Simulation summary

C3NbRuW in #8 | WC | calculated Eg 0.0 eV
monoclinic disilver carbonate, sheared by +2.25% between the [001] and [010] axes | HISS | calculated Eg 2.9 eV; vs lab value: unstrained Ag2CO3 (monoclinic, P21/m): band gap = 2.5 eV
Ag2CdGeCl6 in R3, on the lattice of Ag2PbGeCl6 | B3PW91 | calculated Eg 4.1 eV
CdSe3TeZn3 in #160 | HSE06 | calculated Eg 1.9 eV
CuIn2Pt3 in #164, at the lattice parameters of Pt3Ag2Cu | LDA | calculated Eg 0.0 eV
HgPbS4Zn2 in #121 | HSE06 | calculated Eg 2.2 eV
Au2Ga3Y in #191 | AM05 | calculated Eg 0.0 eV
Y2Pt3AuAl2 in P3m1 | HSE06 | calculated Eg 0.0 eV
CoIr2Ni in #12, +0.75% axial strain in the [100] direction | r2SCAN | calculated Eg 0.0 eV
C2GaSnV4 in #187 | r2SCAN-L | calculated Eg 0.0 eV
As2STe2 in #166, under 2 GPa | LDA (VWN) | calculated Eg 0.3 eV
In5Sr in #191 | OFR2 | calculated Eg 0.0 eV
Cs3F2H4Na3 in #38 | HISS | calculated Eg 3.2 eV
GeSi2 in #164, (0001) plane strained biaxially by +3% | PBEsol | calculated Eg 0.3 eV
GeHgIn2Sr in #107 | HSE06 | calculated Eg 0.0 eV
CuSe2Y in #12 | HSE06 | calculated Eg 2.0 eV
B2 MnNi, uniaxially strained by +4.5% along [001], zero transverse strain | HSE06 | calculated Eg 0.0 eV; vs lab value: unstrained MnNi (L1_0, P4/mmm): band gap = 0 eV (a metal, no gap)
HfLu2MgO6 in #148 | HSE06 (remark: doubtful: two programs disagree under PBEsol) | calculated Eg 6.0 eV
B3P2Sb in #156, (0001) plane strained biaxially by +0.75% | sX-LDA | calculated Eg 0.6 eV
Mg3CdO4 in P-43m, on the lattice of Mg3ZnO4 | DD-PBE0 | calculated Eg 4.9 eV
CaGeO5Si in #15 | HISS | calculated Eg 6.9 eV
GePd5Si4 in #123, at the lattice parameters of Ru5GeSi4 | r2SCAN+rVV10+SOC | calculated Eg 0.0 eV
CuGa2LiSe4 in #82 | HSE06 | calculated Eg 2.1 eV
Ba2Br2MgS2 in #139, (100) plane strained biaxially by +1% | HSE06 | calculated Eg 3.4 eV
HfNbCSn in P63mc | HISS | calculated Eg 0.0 eV
monoclinic Cu2GeS3 in Cc | PBEsol (remark: doubtful: the gap is so narrow that the bands may be crossed or inverted) | calculated Eg 0.1 eV; vs lab value: band gap = 1.59 eV (exciton photoluminescence)
Hf2N2S in #139 | r2SCAN+SOC | calculated Eg 1.9 eV
C2CoLu in #38, sheared by +2.25% between the [001] and [010] axes | SCAN+rVV10 | calculated Eg 0.0 eV; vs lab value: unstrained C2CoLu (Amm2): band gap = 0 eV (a metal, no gap)
Al2AsIn2P3 in #35 | HSE06 | calculated Eg 1.9 eV
GaHfPt in #187 | r2SCAN+SOC | calculated Eg 0.0 eV
Se4TeZn5 in #160 | r2SCAN+D3(BJ) | calculated Eg 1.0 eV
yttrium hypocarbide electride, (0001) plane strained biaxially by -0.8% | HSE12s | calculated Eg 0.0 eV; vs lab value: unstrained Y2C (R-3m): band gap = 0 eV (metallic, no gap)